In the lab, O2 Si1 (quartz, P3121) at ambient pressure shows a band gap of 9.0 eV (approximate). With r²SCAN, we obtain for monoclinic O2 Si1 in Cc, #9 (pressurized to 4 GPa) a computed band gap of 6.7 eV.

In experiments on unstrained BaZrO3 (cubic perovskite, Pm-3m), the band gap is 4.8 eV (powder, UV-visible spectroscopy). With HSE, we obtain for cubic BaZrO3 in Pm-3m (+2% biaxial strain in the (111) plane) a computed band gap of 4.4 eV.

When As2 In5 P3 (alloy, F-43m) is measured, the band gap is 0.93 eV (film, 4 K, photoluminescence). Calculations on rhombohedral As2 In5 P3 in R3m, #160 (pressurized to 1.5 GPa) with PW91 (remark: doubtful: the gap is so narrow that the bands may be crossed or inverted) yield a computed band gap of 0.0 eV.

Calculations on KAlRu2O6 in Imm2 (+0.5% biaxial strain in the (001) plane) with LDA yield a computed band gap of 0.0 eV.

Calculations on tetragonal Al2 La1 O6 Y1 in I-42m, #121 (pressurized to 16 GPa) with HSE06@PBE yield a computed band gap of 5.5 eV.

With LDA, we obtain for rhombohedral Cd2 Ge1 O6 Sn1 in R3, #146 a computed band gap of 1.4 eV.

With RPBE, we obtain for Ba2TiPbO6 in P4/mmm (at 4 GPa) a computed band gap of 0.3 eV.

With GFN1-xTB (tight binding), we obtain for a nanosheet of Mo1 Nb1 Se4 (in-plane strain: +1.6%, biaxial) a computed band gap of 0.0 eV.